| Crystal | Symmetry | Theory | Bulk modulus [GPa] | lab value |
|---|---|---|---|---|
| Cd$_{2}$GaTaN$_{4}$ | I-42m | r2SCAN | 153 | - |
| Ti2CoAl3 | P-4m2 | r2SCAN | 125 | - |
| Sc4BiSb3 | Pm-3m | r2SCAN | 69 | - |
| Mo2ReAsTe3 | P-1 | r2SCAN | 36 | - |
| Ti$_{3}$Fe$_{3}$AlSb$_{3}$ | Imm2 | r2SCAN | 153 | - |
| Sn4NbO6 | P21212 | r2SCAN | 31 | - |
| ordered Hg$_{0.25}$Cd$_{0.75}$Ge$_{0.5}$Si$_{0.5}$P$_{2}$ | P-4 | r2SCAN | 78 | - |
| CuSc$_{5}$S$_{8}$ | F-43m | r2SCAN | 80 | - |
| (As4S5)(S8)3 | P1 | r²SCAN+rVV10 | 9 | - |
| magnesium orthotellurate | C2/c | r2SCAN | 134 | - |
| Hg$_{2}$In$_{8}$SnSe$_{3}$S$_{13}$ | R3m | r2SCAN | 61 | - |
| SrNb2O4 | Pbcm | r2SCAN | 160 | - |
| WGeSi | I4mm | r2SCAN | 211 | - |
| 2H-Ge$_{0.5}$Si$_{0.5}$ | - | r²SCAN+rVV10 | 86 | - |
| C14 Laves phase MgZn$_{2}$ | - | r2SCAN | 76 | bulk modulus = 60.2 GPa (single crystal, Hill average of measured single-crystal elastic constants) |
| Nb$_{2}$FeAl$_{3}$ | P6$_{3}$/mmc | r2SCAN | 158 | - |